Computed values

DFT-LDA predicts that rocksalt ZrN (space group No. 225) (biaxially strained by -0.8% in the (110) plane) has a volume of 11.5 Å³/atom. As measured, unstrained ZrN (Fm-3m) has a volume of 11.99 Å³/atom (diffraction). SevenNet-l3i5 (machine-learned potential) gives ZrK2F6 (space group No. 162) a volume of 19.1 Å³/atom. Measurements on ZrK2F6 (Cmcm) find a volume of 14.46 Å³/atom (diffraction).